First-principles data

YBO<sub>3</sub> in Pm-3m, no. 221
functional: SCAN
hole mass (harmonic mean over directions): 0.716 m_e

orthorhombic CrVO4 in Cmcm
functional: PBE
volume: 11.9 Å³/atom
experimental value: volume = 11.38 Å³/atom (diffraction)

TaS<sub>2</sub>, 2D sheet
functional: PBEsol
remark: without LO-TO splitting
highest zone-center phonon frequency: 376 cm-1

TiS<sub>2</sub>, 2D sheet
functional: revPBE
mean in-plane Young's modulus of the sheet: 71.36 N/m

W7CrN8 in P3m1
functional: SevenNet-l3i5 (machine-learned potential)
remark: without LO-TO splitting
highest zone-center phonon frequency: 605 cm-1

Hf4WC5 in R-3m
functional: revTPSS
density of states within about 0.2 eV of the Fermi level: 0.197 states/eV per atom

NbP in I4<sub>1</sub>md, no. 109
functional: PET-MAD-S 1.6+D3(BJ) (machine-learned potential)
volume: 15.7 Å³/atom

monoclinic ordered CdSe$_{0.25}$S$_{0.25}$Te$_{0.5}$ in Pm, +1.2% isotropic strain within the (001) plane
functional: r2SCAN
energy relative to the unstrained cell: 1.569 meV/atom
mean in-plane stress, positive in tension: 0.793 GPa